Q: What does DFT (r2SCAN) give for WCo2P3 [P-6m2]?
A: The density is 8.65 g/cm³, the cohesive energy is 5.07 eV/atom and the states at Fermi level is 0.388 per eV per atom.

Task: estimate the DFT (r2SCAN) result for LaAg2In [Fm-3m].
Answer: formation energy -0.40 eV/atom

Q: What does DFT (r2SCAN) give for BiMg<sub>2</sub>O<sub>6</sub>P [Pnma, orthorhombic]?
A: The electronic permittivity is 3.32, the lowest optical vibration at Γ is 43 cm⁻¹, the highest vibration at Γ, with the longitudinal shift is 1148 cm⁻¹, the lowest polar vibration is 77 cm⁻¹ and the static birefringence is 1.27.

Task: estimate the hybrid DFT (HSE06) result for CuBaSbSe<sub>3</sub> [P2<sub>1</sub>/m, monoclinic].
Answer: calculated least direct gap 1.30 eV and density 5.63 g/cm³

Task: estimate the DFT (r2SCAN) result for PdRhBa [Imma, orthorhombic] (remark: the magnetic order is undecided).
Answer: net magnetic moment 0.12 μB/atom

Q: What does DFT (r2SCAN) give for elpasolite YLiCs<sub>2</sub>Cl<sub>6</sub>?
A: The volume is 28.9 Å³/atom.
As measured, it has a volume of 28.82 Å³/atom (diffraction).

Task: estimate the DFT (r2SCAN) result for ScHO [P21/c].
Answer: density 3.10 g/cm³, energy above competing phases 50 meV/atom and cohesive energy 5.43 eV/atom

Task: estimate the DFT (r2SCAN) result for La3Rh2P [Cmmm].
Answer: density 7.10 g/cm³, energy above competing phases 115 meV/atom, cohesive energy 5.38 eV/atom and states at Fermi level 0.28 per eV per atom

Task: estimate the r2SCAN, of the electrons alone, at long wavelengths result for TiUK<sub>2</sub>O<sub>6</sub> [C2/m, monoclinic].
Answer: refractive index 2.219 and birefringence 0.148

Task: estimate the r2SCAN+rVV10 result for Zr<sub>2</sub>NS<sub>2</sub>Cl [P-3m1, trigonal] (temperature: 300).
Answer: lattice thermal conductivity in r2SCAN with dispersion forces at 300 K in the best direction 15.6 W/(m K), mean lattice thermal conductivity with one isotope of each element at 300 K by the Boltzmann equation in r2SCAN 11.10 W/(m K), share of the heat-carrying phonons' scattering that is by four-phonon collisions at 300 K by the Boltzmann equation in r2SCAN 7 % and free path beyond which half of the heat is carried at 300 K by the Boltzmann equation in r2SCAN 46.3 nm

Task: estimate the DFT (r2SCAN) result for PdLi<sub>2</sub>H<sub>3</sub> [Pmma, orthorhombic].
Answer: volume 8.1 Å³/atom

Q: What does DFT (r2SCAN) give for LuNa<sub>4</sub>O<sub>2</sub>F<sub>3</sub> [R-3m, rhombohedral] (temperature: 300)?
A: The lattice thermal conductivity in its best direction at 300 K by the Boltzmann equation in r2SCAN is 9.76 W/(m K), the lattice thermal conductivity in r2SCAN at 300 K in the worst direction is 1.79 W/(m K), the ratio of the lattice thermal conductivity in r2SCAN at 300 K in the best direction to that in the worst is 5.4, the mean lattice thermal conductivity with one isotope of each element at 300 K by the Boltzmann equation in r2SCAN is 7.10 W/(m K), the mean width of the phonons, as a share of their frequency, at 300 K by the Boltzmann equation in r2SCAN is 2.5 % and the free path beyond which half of the heat is carried at 300 K by the Boltzmann equation in r2SCAN is 13.2 nm.

Q: What does r2SCAN+rVV10 give for V<sub>2</sub>PbO<sub>6</sub> [C2/m, monoclinic]?
A: The density is 6.13 g/cm³, the energy above competing phases is 65 meV/atom and the cohesive energy is 5.62 eV/atom.
In experiments on V2PbO6 (Pnma), the density is 5.88 g/cm³.

Task: estimate the a calculation of effective masses (r2SCAN on HSE06's structure, without spin-orbit coupling) result for Zn<sub>2</sub>BiLi<sub>3</sub>O<sub>6</sub> [C2/m, monoclinic].
Answer: mean hole mass 3.07 mₑ, density-of-states mass of the electrons 0.48 mₑ, electron mass in the lightest direction 0.47 mₑ, electron mass in the heaviest direction 0.56 mₑ, electrons' distance to the next band at their edge 4.02 eV and density-of-states mass of the holes 7.21 mₑ

Task: estimate the r2SCAN+rVV10 result for HfZnCuKSe<sub>4</sub> [Ama2, orthorhombic].
Answer: net magnetic moment 0.00 μB/atom

Task: estimate the r2SCAN+rVV10 result for Tl5Se2Br [I4/mcm].
Answer: volume 30.0 Å³/atom

Task: estimate the DFT (r2SCAN) result for Pb<sub>2</sub>C<sub>2</sub>O<sub>4</sub>Br<sub>2</sub> [C2/m, monoclinic].
Answer: density 6.13 g/cm³, energy above competing phases 50 meV/atom and cohesive energy 4.72 eV/atom

Q: What does hybrid DFT (HSE06) give for VBaKO<sub>4</sub> [Pnma, orthorhombic]?
A: The calculated least direct gap is 5.65 eV.

Q: What does DFT (r2SCAN) give for BiNa<sub>2</sub>K [Fm-3m, cubic]?
A: The volume is 30.4 Å³/atom.

Q: What does DFT (r2SCAN) give for UK<sub>2</sub>O<sub>4</sub> [Pbam, orthorhombic] (temperature: 300)?
A: The share of the heat-carrying phonons' scattering that is by four-phonon collisions at 300 K by the Boltzmann equation in r2SCAN is 10 % and the free path beyond which half of the heat is carried at 300 K by the Boltzmann equation in r2SCAN is 17.2 nm.

Q: What does hybrid DFT (HSE06) give for Pb4Al2O7 [P-3m1]?
A: The formation energy is -1.79 eV/atom.

Task: estimate the DFT (r2SCAN) result for Au<sub>2</sub>CuCs<sub>3</sub>As<sub>2</sub> [C2/m, monoclinic] (gap: HSE06, wavelength: 589, thickness: 500).
Answer: calculated Kane energy of the transition across the least direct gap 0.99 eV

Q: What does DFT (r2SCAN) give for CsAgMoS4 [I-4]?
A: The electronic permittivity by r2SCAN is 5.18.

Q: What does DFT (r2SCAN) give for Rb2O2 [Immm]?
A: The mean electron effective mass is 0.71 m_e.

Task: estimate the DFT-PBE result for tetragonal CaNd$_{3}$ON$_{3}$ [#123].
Answer: density 6.61 g/cm³, energy above competing phases 34 meV/atom and states at Fermi level 0.01 per eV per atom

Q: What does DD-r2SCANH give for cotunnite-type CaH<sub>2</sub>?
A: The excess of the least direct gap over the band gap by DD-r2SCANH is 0.83 eV.

Q: What does r2SCAN+rVV10 give for CuLuPbS<sub>3</sub> [Cmcm, orthorhombic]?
A: The net magnetic moment is 0.00 μB/atom.

Task: estimate the hybrid DFT (HSE06) result for AgNaAs<sub>2</sub>S<sub>4</sub> [P1, triclinic].
Answer: calculated least direct gap 1.95 eV

Q: What does DFT-PBEsol give for YCaS<sub>2</sub> [R-3m, rhombohedral]?
A: The phonon-limited resistivity at 300 K along the best direction is 17.92 μΩ cm, the ratio of the highest to the lowest resistivity by direction is 1.38 and the resistivity at 300 K of a square wire 8 nm wide is 36.1 μΩ cm.

Task: estimate the r2SCAN+rVV10 result for Li<sub>2</sub>SeCl<sub>6</sub> [P1, triclinic].
Answer: formation energy -1.20 eV/atom

Q: What does DFT (r2SCAN) give for YCoIn5 [P4/mmm]?
A: The formation energy is -0.31 eV/atom.

Q: What does DFT (r2SCAN) give for Al<sub>2</sub>HgAg<sub>2</sub>Se<sub>5</sub> [C2, monoclinic]?
A: The volume is 25.5 Å³/atom.